Ca2ZnF6 [Immm]
functional: DFT (PBE)
remark: doubtful: it includes the strain energy of another functional's geometry
E_f: -3.28 eV atom⁻¹

Sn3ZnO4 [Fmm2, #42]
functional: PBE+D3(BJ)
E_f: -1.25 eV atom⁻¹

In2GaN2As [P3m1, #156], -1% uniaxial strain along [0001]
functional: DFT (PBE)
cell parameter a: 3.715 Å
lattice parameter c: 18.35 Å
theoretical density: 6.093 g/cm^3
mean NN distance: 2.198 Å
shortest Ga–neighbor distance in the first coordination shell: 1.947 Å
longest Ga–neighbour distance in the first coordination sphere: 2.202 Å

Pb2CGe [P3m1]
functional: SCAN
remark: doubtful
N(E) within ~0.2 eV of E_F: 0.275 states/eV per atom

half-Heusler LuPtBi [F-43m]
functional: DFT (PBE)
N(E) within ~0.2 eV of E_F: 0.063 states/eV per atom

GeSi2 [Imm2], -0.8% biaxial strain in the (001) plane
functional: GW (G0W0@PBE)
calculated direct band gap: 1.576 eV

AgPbAs [P42/mmc]
functional: DFT (PBEsol)
second-order elastic constant C33: 41.68 GPa
second-order elastic constant C44: 3.42 GPa

Au3In2Sn3 [Pm, #6]
functional: DFT (PBE)
shortest Sn–neighbor distance in the first coordination shell: 2.790 Å
longest Sn–neighbour distance in the first coordination sphere: 3.303 Å

NiZn5O6 [P3m1]
functional: DFT (LDA)
magnetic moment per atom: 0.17 Bohr magnetons per atom

Ge2ZrSiO6 [Amm2, #38]
functional: DFT (r2SCAN)
mean atomic volume: 12.7 A^3/atom

CuO [P4_2/mmc, #131], -0.75% uniaxial strain along [001]
functional: PET-OMAD-S (machine-learned potential)
E_strain: 0.368 meV atom⁻¹
uniaxial normal stress (compression negative): -1.470 GPa

Ni5Ge3 [C2/c, #15]
functional: DFT (PBEsol)
shortest Ni–neighbor distance in the first coordination shell: 2.331 Å
longest Ni–neighbour distance in the first coordination sphere: 2.855 Å

Fe4B3C3O15 [R3, #146]
functional: PBE+U
cell parameter a: 13.27 Å
lattice parameter c: 6.385 Å

NiCu2Zn [P4/mmm, #123], at 8 GPa
functional: DFT (PBEsol)
N(E) within ~0.2 eV of E_F: 0.274 states/eV per atom
Fermi velocity averaged over the Fermi surface: 6.456 10⁵ m/s

SiGe [Cm], +1.5% uniaxial strain along [100]
functional: GFN1-xTB (tight binding)
E_strain: 1.538 meV atom⁻¹
uniaxial normal stress (compression negative): 1.420 GPa

Ru3Ni [Immm, #71]
functional: DFT (PBEsol)
longest Ni–neighbour distance in the first coordination sphere: 2.749 Å

FePtPdNi [Pmmm, #47], +1% uniaxial strain along [010]
functional: DFT (PBEsol)
mean atomic volume: 13.2 A^3/atom

CdZnTe2 [P3m1, #156]
functional: GLLB-SC
hole effective mass m_h* harmonically averaged over directions: 0.242 m_0

V2CO [R-3m, #166], -4.5% biaxial strain in the (0001) plane
functional: WC
N(E) within ~0.2 eV of E_F: 0.618 states/eV per atom
Fermi velocity averaged over the Fermi surface: 3.635 10⁵ m/s

BaFI [F-43m, #216]
functional: PET-MAD-S 1.6 (machine-learned potential)
min. optical phonon freq. at Γ (imag. as negative): -46.62 1/cm

Mo4Te3S5 [Cm, #8]
functional: PET-OMat-S+D3(BJ) (machine-learned potential)
mean atomic volume: 19.9 A^3/atom

Sb2PAs [R3m, #160]
functional: DFT (PBE)
theoretical density: 5.052 g/cm^3
mean NN distance: 2.648 Å
cell parameter a: 4.893 Å
lattice parameter c: 16.62 Å
⟨d⟩ from the Sb site to its 4 NNs: 2.783 Å

MgCdS2 [R3m, #160], -1% biaxial strain in the (0001) plane
functional: DFT (PBEsol)
mean atomic volume: 23.4 A^3/atom

Mg14CuCoO16 [P4/mmm, #123], -1.5% biaxial strain in the (001) plane
functional: PET-OMat-S (machine-learned potential)
mean atomic volume: 9.5 A^3/atom

L12 La3In
functional: MACE-MPA-0 (machine-learned potential)
mean atomic volume: 32.7 A^3/atom
experiment: volume 32.88 Å³/atom (diffraction)

NbWS4 [Cm], +2% biaxial strain in the (100) plane, other dimensions held
functional: DFT (LDA)
N(E) within ~0.2 eV of E_F: 0.425 states/eV per atom

Ga4AlAs5 [Cm, #8]
functional: DFT (PBE)
hole effective mass m_h* harmonically averaged over directions: 0.076 m_0

Mg4GeSiO8 [P3m1, #156]
functional: rigid-ion Morse (force field)
min. optical phonon freq. at Γ (imag. as negative): 86.57 1/cm

ilmenite-type LiAsO3 [R-3], -1.6% biaxial strain in the (0001) plane
functional: DFT (PBEsol)
remark: without LO-TO splitting
highest-frequency Γ mode without LO–TO splitting: 729 1/cm

Pb4Zn2SeTe5 [Pm, #6], -2.4% biaxial strain in the (010) plane
functional: PET-MAD-S 1.6 (machine-learned potential)
E_strain: 6.474 meV atom⁻¹
average in-plane stress (σ_xx + σ_yy)/2 (tensile > 0): -1.307 GPa

MnGa2O4 [Fd-3m]
functional: vdW-DF-cx
magnetic moment per atom: 0.00 Bohr magnetons per atom

B2AsSb [P-4m2, #115]
functional: revTPSS
mean atomic volume: 15.8 A^3/atom